TiGaCl6, point defect Cl_Ga⁰ in a sheet, pure-element reservoirs, 32-atom supercell by r²SCAN (remark: doubtful: the cell isn't fully relaxed) -> energy of formation 4.11 eV
orthorhombic In2GaAlP4 [Pmm2, orthorhombic], point defect In_Ga⁰, 32-atom supercell by PBE -> mean radial displacement of the defect's first coordination shell (positive outward) 0.143 Å, maximum host-atom displacement 0.144 Å
diamond cubic Si [Fd-3m], (001) surface, 6.8 Å film, hydrogen-capped by r²SCAN -> ionization potential (IP) 5.46 eV
HfSnGeSiO8 [Imm2] by r2SCAN+D3(BJ)-ATM -> electron effective mass m* 0.33 m0
rhombohedral Al2NP(11-20) surface [R3m, rhombohedral], film 10.3 angstroms in thickness by PBEsol -> surface energy per unit area 0.44 J m⁻²
monoclinic CoIr2Ni5Si8 [Pm, monoclinic] by PBEsol -> DOS near E_F (about ±0.4 eV) 0.296 states/eV per atom
GaN (gallium(III) nitride), (10-10) surface plane, film 5.6 angstroms in thickness by MACE-MPA-0 (machine-learned potential) -> surface energy per unit area 1.38 J m⁻²
cubic FeNiAl2 [Fm-3m, cubic] by WC -> calculated band gap E_g 0.00 eV
Cs2SnBr2I4 [I4/mmm] by PBE -> ΔH_f -1.15 eV atom⁻¹
PbCaH4 [Pmn21], (100) surface, 9.0 Å film by PBEsol -> electron affinity χ 2.45 eV
monoclinic Ti2GeSi3(001) surface [P2/c, monoclinic], film 8.6 angstroms in thickness by WC (remark: doubtful: it includes the strain energy of another functional's geometry) -> surface energy per unit area 1.98 J m⁻²
tetragonal NdBi2O4Br [P4/mmm, tetragonal], point defect Ge_Bi, substitution level 1/8 by PBEsol -> energy of substitution 0.42 eV
MgZnGe4O10 [Amm2] by HSE06+D3(BJ)-ATM -> calculated largest gap near E_F 3.841 eV, calculated energy gap between occupied and unoccupied states 3.841 eV
tetragonal PdNiSi2(110) surface [P4mm, tetragonal], film 4.6 angstroms in thickness by PBE (remark: doubtful: it includes the strain energy of another functional's geometry) -> surface energy per unit area 0.91 J m⁻²
monoclinic WMoSe3Te [C2/m, monoclinic], 2D form, number of layers: 2 by HSE06 -> ionization potential (IP) 4.96 eV
rock salt lithium iodide by PBE -> ΔH_f -1.30 eV atom⁻¹ [experiment: formation enthalpy = -270.08 kJ/mol (single crystal, 298.15 K, solution calorimetry)]
Ag3Sn [Pmmn] by PBEsol -> DOS near E_F (about ±0.2 eV) 0.260 states/eV per atom
orthorhombic Mo3ReTe8 [Pmm2, orthorhombic], point defect Mo_Te⁰ (site 4 of 4), 24-atom supercell by r2SCAN+rVV10 -> DOS near E_F (about ±0.4 eV) 0.415 states/eV per atom
monoclinic BaSr2Ca3Hg4 [Pm, monoclinic] by PBE (remark: doubtful: it includes the strain energy of another functional's geometry) -> ΔH_f -0.43 eV atom⁻¹
orthorhombic AgInBi(010) surface [Imm2, orthorhombic], film 10.6 angstroms in thickness by AM05 -> DOS near E_F (about ±0.2 eV) 0.559 states/eV per atom
ZnO (zinc(II) oxide), (10-10) surface plane, film 11.2 angstroms in thickness by RPBE+D3 -> ionization potential (IP) 5.58 eV [experiment: ionisation energy = 8 eV ((10-10) face)]
Hf3S4Se2, vanadium replacing Hf (next to 5 S and 1 Se) in a sheet, substitution level 1/9 by PW91 (remark: doubtful: the moment doesn't fit the electron count, so bands are partly filled on this k-mesh) -> net spin magnetization integrated over the cell 1.454 μ_B, largest atomic spin magnetic moment 1.334 μ_B
T′-lanthanum copper oxide(100) surface [I4/mmm, tetragonal], film 9.9 angstroms in thickness by PBEsol -> surface energy per unit area 1.07 J m⁻²
trigonal Sn2GeSeTe2 [P3m1, trigonal] by PET-OMat-S (machine-learned potential) -> average volume per atom 30.0 Å³/atom
monoclinic Zn3CdSn2O8 [Pm, monoclinic], point defect V_Zn⁰ (site 1 of 3), 28-atom supercell by rev-vdW-DF2 -> net spin magnetization integrated over the cell 0.002 μ_B, largest atomic spin magnetic moment 0.001 μ_B
In2TeS [Pmn21], (100) surface, 4.2 Å film by rev-vdW-DF2 -> electron affinity χ 4.54 eV
monoclinic Ga2TeSe [Cm, monoclinic], 2D form, number of layers: 2 by PBE+D3(BJ) -> average nearest-neighbor distance 2.510 Å, thickness t measured between outermost atomic centres 12.66 Å, mean spacing of neighbouring layers 7.232 Å
rhombohedral CaGa2As2(11-20) surface [R-3m, rhombohedral], film 8.1 angstroms in thickness by r²SCAN (remark: doubtful: it includes the strain energy of another functional's geometry) -> surface energy per unit area 0.80 J m⁻²
Ga2Al3P2As3 [Imm2], (100) surface, 8.0 Å film by PBEsol (remark: doubtful: it includes the strain energy of another functional's geometry) -> surface energy per unit area 0.86 J m⁻²
CsCl-type CsBr [Pm-3m], (110) surface, 15.0 Å film by PBEsol -> ionization potential (IP) 5.23 eV [experiment: CsBr (Pm-3m): ionisation energy = 7.29 eV (photoelectric threshold)]
B20 chromium monosilicide(001) surface, film 6.8 angstroms in thickness by r²SCAN (remark: doubtful) -> DOS near E_F (about ±0.2 eV) 0.821 states/eV per atom
LaY3O6 [P3m1], Zr substituting for Y (site 1 of 3), 1 in 12 by r²SCAN (remark: doubtful: the moment doesn't fit the electron count, so bands are partly filled on this k-mesh) -> net spin magnetization integrated over the cell 0.834 μ_B, largest atomic spin magnetic moment 0.128 μ_B